DFT results

When rhombohedral Fe2TlRbO4 in R-3 is calculated with r2SCAN+U, the maximum local moment m_max is 3.68 μ_B, the magnetisation μ_0M is 0.00 T and the energy gain of the FM state over the most stable alternative spin configuration is -324 meV per magnetic atom.
When rhombohedral V3Li2O7 in R3 is calculated with r2SCAN+U, the maximum local moment m_max is 0.77 μ_B, the magnetisation μ_0M is 0.29 T and the energy gain of the FM state over the most stable alternative spin configuration is 3 meV per magnetic atom.
We ran r²SCAN on orthorhombic PtRh5B2 in Pmn2_1 and found that its maximum local moment m_max is 0.41 μ_B, its magnetisation μ_0M is 0.25 T, its magnitude of the spin polarisation of the Fermi-level density of states is 2 % and its energy gain of the FM state over the most stable alternative spin configuration is 3 meV per magnetic atom.
We ran HSE on rhombohedral Cr12BeGeO21 in R3 and found that its maximum local moment m_max is 2.42 μ_B, its magnetisation μ_0M is 0.00 T and its energy gain of the FM state over the most stable alternative spin configuration is -36 meV per magnetic atom.
We ran r²SCAN on cubic AlNi16Co6Sc6 in Fm-3m and found that its maximum local moment m_max is 1.80 μ_B, its magnetisation μ_0M is 0.40 T, its magnitude of the spin polarisation of the Fermi-level density of states is 32 % and its energy gain of the FM state over the most stable alternative spin configuration is 34 meV per magnetic atom.
When hexagonal VKF3 in P6_3/mmc is calculated with r2SCAN+U, the maximum local moment m_max is 2.20 μ_B, the magnetisation μ_0M is 0.00 T and the energy gain of the FM state over the most stable alternative spin configuration is -96 meV per magnetic atom.
We ran r2SCAN+U on orthorhombic MnZnCuO4 in Imma and found that its maximum local moment m_max is 2.67 μ_B, its magnetisation μ_0M is 0.32 T and its energy gain of the FM state over the most stable alternative spin configuration is -53 meV per magnetic atom.
We ran r2SCAN+rVV10 on RbReN3Cl5 in P-1 and found that its maximum local moment m_max is 0.91 μ_B, its magnetisation μ_0M is 0.00 T and its energy gain of the FM state over the most stable alternative spin configuration is -97 meV per magnetic atom.
We ran GGA-PBE on orthorhombic FeVB3 in Cmcm and found that its maximum local moment m_max is 0.99 μ_B, its magnetisation μ_0M is 0.00 T, its magnitude of the spin polarisation of the Fermi-level density of states is 0.0 % and its energy gain of the FM state over the most stable alternative spin configuration is -2 meV per magnetic atom.
We ran r²SCAN on barium monoferrite (Fe2BaS4) in I4/m and found that its maximum local moment m_max is 3.16 μ_B and its magnetisation μ_0M is 0.00 T.
We ran r²SCAN on W2FeNiSi2 in Cmcm and found that its maximum local moment m_max is 1.39 μ_B, its magnetisation μ_0M is 0.00 T, its magnitude of the spin polarisation of the Fermi-level density of states is 0.0 % and its energy gain of the FM state over the most stable alternative spin configuration is -27 meV per magnetic atom.
We ran r²SCAN on YbFe2Si2 in I4/mmm and found that its maximum local moment m_max is 2.44 μ_B, its magnetisation μ_0M is 0.66 T, its magnitude of the spin polarisation of the Fermi-level density of states is 50 % and its energy gain of the FM state over the most stable alternative spin configuration is 5 meV per magnetic atom.
We ran r²SCAN on trigonal CrMnSbO6 in P312 and found that its maximum local moment m_max is 2.42 μ_B, its magnetisation μ_0M is 0.00 T and its energy gain of the FM state over the most stable alternative spin configuration is -30.7 meV per magnetic atom.
When monoclinic HfFeCu2S4 in Pc is calculated with r²SCAN, the maximum local moment m_max is 3.14 μ_B, the magnetisation μ_0M is 0.00 T, the magnitude of the spin polarisation of the Fermi-level density of states is 0.0 % and the energy gain of the FM state over the most stable alternative spin configuration is -173.5 meV per magnetic atom.
We ran r²SCAN on BaReO3 in P63/mmc and found that its maximum local moment m_max is 0.97 μ_B, its magnetisation μ_0M is 0.00 T and its energy gain of the FM state over the most stable alternative spin configuration is -274 meV per magnetic atom.
We ran r2SCAN+U on Cs2Ba2V3F12 in R-3m (remark: the magnetic order is undecided) and found that its maximum local moment m_max is 2.21 μ_B, its magnetisation μ_0M is 0.11 T and its energy gain of the FM state over the most stable alternative spin configuration is -97 meV per magnetic atom.
We ran r²SCAN on La2CoFeO6 in R-3 and found that its maximum local moment m_max is 3.76 μ_B, its magnetisation μ_0M is 0.51 T and its energy gain of the FM state over the most stable alternative spin configuration is 11 meV per magnetic atom.
When TaGdO4 (C2/c) is measured, the saturation moment per atom is 1.147 μB (powder, saturating magnetisation at 2 K and 9 T). When fergusonite TaGdO4 in C2/c is calculated with r²SCAN, the maximum local moment m_max is 6.87 μ_B, the magnetisation μ_0M is 0.00 T and the energy gain of the FM state over the most stable alternative spin configuration is -1 meV per magnetic atom.
When hexagonal SnAgSr in P6_3/mmc is calculated with r²SCAN, the maximum local moment m_max is 0.12 μ_B, the magnetisation μ_0M is 0.07 T, the magnitude of the spin polarisation of the Fermi-level density of states is 26 % and the energy gain of the FM state over the most stable alternative spin configuration is 23 meV per magnetic atom.
When GdPtSb in F-43m is calculated with r2SCAN+rVV10, the maximum local moment m_max is 7.04 μ_B, the magnetisation μ_0M is 0.00 T and the energy gain of the FM state over the most stable alternative spin configuration is -6 meV per magnetic atom.
We ran r²SCAN on YFe2O4 in P2/c and found that its maximum local moment m_max is 3.61 μ_B, its magnetisation μ_0M is 0.00 T and its energy gain of the FM state over the most stable alternative spin configuration is -45 meV per magnetic atom.
We ran r2SCAN+rVV10 on rhombohedral CrAgCs2I6 in R-3m and found that its maximum local moment m_max is 3.20 μ_B, its magnetisation μ_0M is 0.00 T and its energy gain of the FM state over the most stable alternative spin configuration is -5 meV per magnetic atom.
We ran r2SCAN+rVV10 on monoclinic TiCuF4 in P2_1/c (remark: the magnetic order is undecided) and found that its maximum local moment m_max is 0.71 μ_B, its magnetisation μ_0M is 0.16 T and its energy gain of the FM state over the most stable alternative spin configuration is 0.0 meV per magnetic atom.
When VCdO3 (Pnma) is measured, the net moment is 0.2 μB/atom (roughly, at 2 K, by SQUID magnetometry, on a polycrystal). When orthorhombic VCdO3 in Pnma is calculated with r²SCAN, the maximum local moment m_max is 0.71 μ_B, the magnetisation μ_0M is 0.17 T and the energy gain of the FM state over the most stable alternative spin configuration is 1 meV per magnetic atom.